Simulation summary

Task: estimate the PBE+D3 result for RbNaPb2Cl6 (space group P4/mmm).
Answer: theoretical minimum vertical band gap 2.247 eV

Q: What does LDA give for InGaPAs (space group Cm, monoclinic)?
A: The theoretical minimum vertical band gap is 0.346 eV.

Task: estimate the B3LYP result for Cd₃Se₂Te (space group P3m1, trigonal) (+3% biaxial strain in the (0001) plane, other dimensions held).
Answer: theoretical minimum vertical band gap 1.095 eV

Task: estimate the B3LYP result for Na₂WO₄ (sodium tungstate) (space group Cmcm, orthorhombic).
Answer: theoretical minimum vertical band gap 6.464 eV

Q: What does r2SCAN give for Ag3CuBr4 (space group R-3m)?
A: The theoretical minimum vertical band gap is 0.521 eV.

Q: What does HSE06 give for AgCuS (silver copper sulfide) (space group Cmcm, orthorhombic) (remark: doubtful: the step to a band edge, which was taken from another method's bands, may not hold here)?
A: The theoretical minimum vertical band gap is 1.021 eV.
In the lab, AgCuS (room-temperature orthorhombic (beta), Cmc21) shows a band gap of 0.9 eV (optical diffuse reflectance).

Q: What does r2SCAN give for BiSbAs2O8 (space group Pm) (+3% uniaxial strain along [001])?
A: The theoretical minimum vertical band gap is 3.603 eV.

Q: What does HSE06+D4 give for a two-dimensional crystal of BiInS₃ (on the lattice of BiInSe3)?
A: The theoretical minimum vertical band gap is 2.226 eV.

Task: estimate the BLYP result for Cd₂Zn₃Se₂Te₃ (space group Cm, monoclinic).
Answer: theoretical minimum vertical band gap 0.650 eV

Task: estimate the HSE06 result for GeMg₂Se₃ (space group P-3m1, trigonal).
Answer: theoretical minimum vertical band gap 1.816 eV

Task: estimate the PBEsol result for InAlN₂ (space group Cm, monoclinic).
Answer: theoretical minimum vertical band gap 1.176 eV
Experimentally, Al0.5In0.5N (alloy, wurtzite, P63mc) has an optical gap of 2.56 eV (film, sputtered on sapphire, degenerate n-type 10^20-10^21 cm-3, Burstein-Moss shifted).

Task: estimate the PBE result for Ga7AlP8 (space group P-4m2).
Answer: theoretical minimum vertical band gap 1.555 eV

Q: What does HSE06+D3(BJ)-ATM give for Sr₂TiSnO₆ (space group Pmm2, orthorhombic) (at 7.5 GPa)?
A: The theoretical minimum vertical band gap is 4.193 eV.

Task: estimate the GW (G0W0@PBE) result for MgSiN₂ (magnesium silicon nitride) (space group R3m, rhombohedral).
Answer: theoretical minimum vertical band gap 3.127 eV
Experimentally, MgSiN2 (Pna21) has a smallest direct gap of 6.35 eV (film, optical transmittance).

Q: What does PBE0@PBE give for MgGaAlO4 (space group Imma)?
A: The theoretical minimum vertical band gap is 6.437 eV.

Q: What does HSE06@PBE give for HfC (hafnium carbide) (space group P6₃mc, hexagonal)?
A: The theoretical minimum vertical band gap is 1.582 eV.

Q: What does HSE06@PBE give for Ga₃AlN₄ (space group P-43m, cubic) (+1.6% biaxial strain in the (001) plane)?
A: The theoretical minimum vertical band gap is 3.434 eV.
In the lab, Ga3AlN4 (alloy, P63mc) shows a band gap of 3.95 eV (film, 106 nm, 300 K, spectroscopic ellipsometry).

Q: What does r2SCAN give for Ca₂HfZrO₆ (space group Fm-3m, cubic) (on the lattice of Sr2HfZrO6)?
A: The theoretical minimum vertical band gap is 4.025 eV.

Task: estimate the PBEsol result for Ga2BiAlO6 (space group Cm).
Answer: theoretical minimum vertical band gap 2.551 eV

Task: estimate the PBE result for BiScO₃ (bismuth scandate) (space group R3c, rhombohedral) (at 5 GPa).
Answer: theoretical minimum vertical band gap 3.163 eV

Q: What does PBE+D3(BJ) give for HfSn₃S₂Se₆ (space group P3m1, trigonal) (+0.8% biaxial strain in the (0001) plane)?
A: The theoretical minimum vertical band gap is 0.930 eV.

Task: estimate the HSE06 result for LaYLu₂O₆ (space group P4/mmm, tetragonal).
Answer: theoretical minimum vertical band gap 2.971 eV

Q: What does PBE0@PBE give for SrAl₂ZrO₆ (space group Imm2, orthorhombic)?
A: The theoretical minimum vertical band gap is 6.193 eV.

Q: What does GW (G0W0@PBE) give for BN (space group Fm-3m)?
A: The theoretical minimum vertical band gap is 6.797 eV.
As measured, BN (hexagonal (h-BN), P63/mmc) has a smallest direct gap of 6.4 eV (film, 300 K, photocurrent spectroscopy).